Calculated properties

Ti<sub>3</sub>B<sub>3</sub>N (space group Cmcm, no. 63) by DFT (LDA) → density of states within about 0.4 eV of the Fermi energy 0.325 states/eV per atom
La4ZrTi3Si4 (space group I-42m) by PET-OMAD-S (machine-learned potential) → highest Γ-point phonon frequency of the simulation cell 297.9 1/cm, energy relative to the composition-weighted average of LaZrSi and LaTiSi in their P4/nmm forms 6.098 meV/atom
YInSe<sub>2</sub> (space group R-3m, no. 166), hafnium substituting for yttrium, 1 in 7 by hybrid DFT (HSE06) → calculated width of the largest electronic gap close to E<sub>F</sub> 0.990 eV, calculated E<sub>LUMO</sub> − E<sub>HOMO</sub> 0.000 eV, net spin magnetisation per cell 1 μ_B, highest spin moment of any atom 0.217 μ_B
Ca<sub>3</sub>RhFeO<sub>6</sub> (space group R-3c, no. 167) by hybrid DFT (HSE06) → calculated width of the largest electronic gap close to E<sub>F</sub> 2.576 eV, calculated E<sub>LUMO</sub> − E<sub>HOMO</sub> 2.576 eV, highest spin moment of any atom 4.102 μ_B
Sc<sub>3</sub>Si (space group Pnma, no. 62) by hybrid DFT (HSE06) → calculated E<sub>g</sub> 0.00 eV
Ba2Pt6GaGe (space group R-3m), Rb substituting for Ba, 1 in 6 by DFT (PBEsol) → substitution energy E<sub>sub</sub> 2.01 eV
GaAlB<sub>2</sub>P<sub>4</sub> (space group Cm, no. 8), neutral antisite phosphorus on the gallium sublattice, 32-atom cell by DFT (LDA) → calculated width of the largest electronic gap close to E<sub>F</sub> 0.291 eV, calculated E<sub>LUMO</sub> − E<sub>HOMO</sub> 0.291 eV
ScS (space group P63/mmc), Y substituting for Sc, 1 in 18 by r2SCAN-L → density of states within about 0.4 eV of the Fermi energy 0.596 states/eV per atom
Hf<sub>2</sub>NiP(0 1 0) surface (space group P2<sub>1</sub>/m, no. 11), 3.6 Å film by DFT (r2SCAN) (remark: doubtful: it includes the strain energy of another functional's geometry) → surface energy σ 2.35 J/m2
CaCu2GaGe (space group Imm2) by DFT (PBEsol) → bulk modulus 84 GPa
Sr<sub>3</sub>BiS<sub>4</sub> (space group I4/mmm, no. 139) by r2SCAN+SOC → density of states within about 0.2 eV of the Fermi energy 0.114 states/eV per atom
CaCu2As2 (space group P-3m1), Ge substituting for As, 1 in 18 by DFT (PBEsol) → density of states within about 0.4 eV of the Fermi energy 0.560 states/eV per atom
ScHfN2 (space group P4/mmm), V substituting for Hf, 1 in 8 by hybrid DFT (HSE06) (remark: doubtful) → substitution energy E<sub>sub</sub> 0.77 eV
Y2SbTe (space group P4/mmm), (110) surface, 15.3 Å film by DFT (r2SCAN) (remark: doubtful) → density of states within about 0.2 eV of the Fermi energy 0.413 states/eV per atom
cubic Rb<sub>3</sub>Bi(1 1 0) surface, 9.5 Å film by SevenNet-0 (machine-learned potential) → surface energy σ 0.07 J/m2
FeAl2B2 (space group P4/mbm) by PBEsol+DMFT → highest long-lived on-site d-electron moment in the paramagnetic (PM) phase 0.252 μ_B, largest instantaneous d-shell moment m<sub>inst</sub> 1.636 μ_B
HoNiGe<sub>2</sub>(0 0 1) surface (space group Cmcm, no. 63), 4.1 Å film by DFT (PBEsol) → surface energy σ 1.31 J/m2
KCuCl<sub>2</sub>, (11-20) slab, about 10 Å thick (on the ordered crystal's own axes), with Rb for the outermost K by HISS → calculated E<sub>g</sub> (direct) 5.446 eV
MgSnSi<sub>2</sub>O<sub>6</sub> (space group R3, no. 146), 2D slab, 2 layers by DFT (LDA) → calculated E<sub>g</sub> (direct) 2.849 eV
La<sub>4</sub>GaSn<sub>3</sub> (space group Pmm2, no. 25), zinc substituting for tin (site 2 of 3), 1 in 12 by DFT (r2SCAN) → substitution energy E<sub>sub</sub> 1.64 eV
CoPtCu<sub>12</sub> (space group R-3, no. 148) by DFT (PBEsol) (remark: not the ground state) → magnetization M 0.08 μB per atom
palmierite-type strontium orthovanadate, cerium substituting for strontium (6-fold site), 1 in 6 by hybrid DFT (HSE06) (remark: doubtful) → calculated width of the largest electronic gap close to E<sub>F</sub> 2.133 eV [measured: undoped Sr3V2O8 (R-3m): optical gap = 3.75 eV (powder, diffuse reflectance edge)]
In<sub>4</sub>Al<sub>10</sub>GeSb<sub>13</sub> (space group P1, no. 1) by DFT (r2SCAN) → a-axis lattice constant 7.653 Å, lattice constant b 7.659 Å, c lattice constant 15.90 Å
SrPd<sub>2</sub>InSn(1 0 0) surface (space group P4/nmm, no. 129), 9.3 Å film by TASK → calculated E<sub>g</sub> 0.00 eV